We ran GGA-PBEsol on Y5Te in P4/mmm, #123 (remark: doubtful: the average over energy may be far from the value at the Fermi level itself, and can even change the other way) and found that its near-Fermi-level density of states (DOS, window half-width ≈ 0.2 eV) is 1.395 states/eV per atom.
We ran WC on AlGa3P2Sb2 in P3m1, #156 and found that its near-Fermi-level density of states (DOS, window half-width ≈ 0.2 eV) is 0.045 states/eV per atom.
We ran HSE12s on AlB2-type ScB2 in P6/mmm, #191 ((0001) in-plane biaxial strain of -0.8%) and found that its near-Fermi-level density of states (DOS, window half-width ≈ 0.2 eV) is 0.227 states/eV per atom, its average Fermi velocity is 7.316 10⁵ m/s, its E_strained − E_unstrained is 2.307 meV atom⁻¹ and its average of the two in-plane principal stresses (tension taken as positive) is -4.759 GPa.
We ran GGA-PBEsol on ZrTiC2 in P4/mmm and found that its near-Fermi-level density of states (DOS, window half-width ≈ 0.2 eV) is 0.161 states/eV per atom, its average Fermi velocity is 4.989 10⁵ m/s, its Drude plasma energy ħω_p averaged over directions is 3.334 eV, its free-carrier plasma energy in the ab plane is 3.304 eV, its intraband plasma frequency ω_p (E ∥ c) is 3.394 eV and its direction-averaged ρλ is 26.36 10⁻¹⁶ Ω m².
When HfTe2 in R-3m, #166 is calculated with r2SCAN+D3(BJ), the near-Fermi-level density of states (DOS, window half-width ≈ 0.2 eV) is 0.160 states/eV per atom and the average Fermi velocity is 4.017 10⁵ m/s.
When AuAs in P4/nmm is calculated with LDA (remark: doubtful), the near-Fermi-level density of states (DOS, window half-width ≈ 0.2 eV) is 0.292 states/eV per atom and the average Fermi velocity is 6.556 10⁵ m/s.
When Pt8W in I4/mmm, #139 is calculated with GGA-PBEsol, the near-Fermi-level density of states (DOS, window half-width ≈ 0.2 eV) is 0.898 states/eV per atom, the Hill shear modulus is 97.73 GPa, the Hill-averaged Young's modulus is 264.0 GPa, the elastic stiffness constant C11 is 420.8 GPa, the elastic stiffness constant C12 is 210.4 GPa and the elastic stiffness constant C13 is 249.4 GPa.
We ran WC on CrZnAl2 in I-4m2 (on the lattice of WZnAl2) and found that its near-Fermi-level density of states (DOS, window half-width ≈ 0.2 eV) is 0.317 states/eV per atom, its average Fermi velocity is 1.569 10⁵ m/s, its largest local spin magnetic moment μ_spin is 0.000 Bohr magnetons and its spin polarization near E_F is -12.45 %.
We ran r²SCAN on V3O4 in I4/mmm, #139 (remark: doubtful) and found that its near-Fermi-level density of states (DOS, window half-width ≈ 0.2 eV) is 0.573 states/eV per atom, its spin polarization near E_F is 63.59 % and its largest local spin magnetic moment μ_spin is 1.703 Bohr magnetons.
When CdPdSr in P-6m2, #187 is calculated with vdW-DF3-opt1, the near-Fermi-level density of states (DOS, window half-width ≈ 0.2 eV) is 0.450 states/eV per atom.
When L12 Pd3V is calculated with GGA-PBEsol, the near-Fermi-level density of states (DOS, window half-width ≈ 0.2 eV) is 1.143 states/eV per atom, the average Fermi velocity is 2.231 10⁵ m/s, the spin polarization near E_F is 89.91 %, the Hill shear modulus is 98.20 GPa, the Hill-averaged Young's modulus is 255.2 GPa and the elastic stiffness constant C11 is 301.0 GPa. In experiments on Pd3V (I4/mmm), the shear modulus is 75.5 GPa (ultrasonic sound velocities at 10 MHz).
We ran rev-vdW-DF2 on AlPtLa2 in Amm2, #38 (remark: doubtful: it relaxed to a cell whose proportions differ from the given one's by over 8%) and found that its near-Fermi-level density of states (DOS, window half-width ≈ 0.2 eV) is 1.017 states/eV per atom and its average Fermi velocity is 2.800 10⁵ m/s.
When Sn2VS3Se3 in R3, #146 ((0001) in-plane biaxial strain of +2.4%) is calculated with r2SCAN+D3(BJ)-ATM+SOC, the near-Fermi-level density of states (DOS, window half-width ≈ 0.2 eV) is 0.286 states/eV per atom, the E_strained − E_unstrained is 11.26 meV atom⁻¹ and the average of the two in-plane principal stresses (tension taken as positive) is 3.140 GPa.
We ran GGA-PBEsol on fluorite-type PtSn2 in Fm-3m and found that its near-Fermi-level density of states (DOS, window half-width ≈ 0.2 eV) is 0.347 states/eV per atom, its average Fermi velocity is 8.782 10⁵ m/s, its Hill shear modulus is 27.22 GPa, its Hill-averaged Young's modulus is 75.28 GPa, its elastic stiffness constant C11 is 151.5 GPa and its elastic stiffness constant C12 is 85.18 GPa.
We ran HSE on Ga2Pd2YLa in P-3m1, #164 (same cell size and shape as LaScPd2Ga2) and found that its near-Fermi-level density of states (DOS, window half-width ≈ 0.2 eV) is 0.520 states/eV per atom.
When PtLa2CaSr in P4/mmm, #123 is calculated with r²SCAN, the near-Fermi-level density of states (DOS, window half-width ≈ 0.2 eV) is 1.052 states/eV per atom, the Drude plasma energy ħω_p averaged over directions is 2.913 eV, the free-carrier plasma energy in the ab plane is 3.086 eV, the intraband plasma frequency ω_p (E ∥ c) is 2.533 eV, the direction-averaged ρλ is 21.82 10⁻¹⁶ Ω m² and the resistivity–mean free path product in the basal plane is 20.68 10⁻¹⁶ Ω m².
We ran WC on Al4Ir5Ge in P4/mmm, #123 (remark: doubtful) and found that its near-Fermi-level density of states (DOS, window half-width ≈ 0.2 eV) is 0.336 states/eV per atom.
When SnCN2 in P6_3/mmc, #194 is calculated with r²SCAN, the near-Fermi-level density of states (DOS, window half-width ≈ 0.2 eV) is 0.041 states/eV per atom.
We ran GGA-PBEsol on PtBaSb2 in P2/m, #10 (same cell size and shape as BaPtAs2) and found that its near-Fermi-level density of states (DOS, window half-width ≈ 0.2 eV) is 0.206 states/eV per atom.
When Re2CoZn in P4mm is calculated with r²SCAN, the near-Fermi-level density of states (DOS, window half-width ≈ 0.2 eV) is 0.595 states/eV per atom, the average Fermi velocity is 3.263 10⁵ m/s, the spin polarization near E_F is 21.23 % and the largest local spin magnetic moment μ_spin is 1.599 Bohr magnetons.
We ran BEEF-vdW on CuAg2Co3 in C2/m, #12 and found that its near-Fermi-level density of states (DOS, window half-width ≈ 0.2 eV) is 0.861 states/eV per atom, its spin polarization near E_F is -65.82 % and its largest local spin magnetic moment μ_spin is 1.769 Bohr magnetons.
We ran optB86b-vdW on NbTiHf2N4 in P2/m, #10 and found that its near-Fermi-level density of states (DOS, window half-width ≈ 0.2 eV) is 0.392 states/eV per atom.
When CuNb2C in P6_3/mmc, #194 is calculated with GGA-PBEsol, the near-Fermi-level density of states (DOS, window half-width ≈ 0.2 eV) is 0.720 states/eV per atom, the Hill shear modulus is 50.96 GPa, the Hill-averaged Young's modulus is 140.4 GPa, the elastic stiffness constant C11 is 310.4 GPa, the elastic stiffness constant C12 is 170.1 GPa and the elastic stiffness constant C13 is 129.3 GPa.
We ran optB86b-vdW on Ba2AuSi in R3m and found that its near-Fermi-level density of states (DOS, window half-width ≈ 0.2 eV) is 0.759 states/eV per atom and its average Fermi velocity is 3.169 10⁵ m/s.